A substitutional Cd impurity at the Rh site (CdRh) in CrRh3 (Pm-3m) (1 out of 24) was studied in OFR2, where its electronic density of states near the Fermi level (within about 0.4 eV) equals 1.065 states/eV per atom, its spin polarization ratio near the Fermi energy equals 25.68 %, its net spin magnetic moment per cell equals 13.23 μB and its maximum atom-resolved spin moment equals 2.510 μB.
Hf9BiSi5 (Amm2) (middle dopant pair) was studied in OFR2, where its electronic density of states near the Fermi level (within about 0.4 eV) equals 0.599 states/eV per atom.
Pt2SSe2Te (Cm) was studied in LDA, where its electronic density of states near the Fermi level (within about 0.4 eV) equals 0.245 states/eV per atom.
As measured, Fe3Ge (Pm-3m) has an ordered moment of 2.2 μB (for Fe, by magnetisation measurements). L12 Fe3Ge was studied in AM05, where its electronic density of states near the Fermi level (within about 0.4 eV) equals 0.970 states/eV per atom, its spin polarization ratio near the Fermi energy equals -56.52 % and its maximum atom-resolved spin moment equals 2.103 μB.
Neutral Zn on the Mg site (ZnMg) in Ca5MgZn2 (Fmmm) (32-atom simulation cell) was studied in HSE, where its electronic density of states near the Fermi level (within about 0.4 eV) equals 0.755 states/eV per atom.
Within r²SCAN, Pt4AuCu (P4/mmm) is found to have an electronic density of states near the Fermi level (within about 0.4 eV) of 1.042 states/eV per atom.
Ca3Pt4Zn7 (P-1) was studied in mBEEF, where its electronic density of states near the Fermi level (within about 0.4 eV) equals 0.365 states/eV per atom.
Within r²SCAN, Ag substituting for In (site 1 of 2) in Au4In3Sb (I4/mmm) (1 in 12) (remark: doubtful) is found to have an electronic density of states near the Fermi level (within about 0.4 eV) of 0.315 states/eV per atom.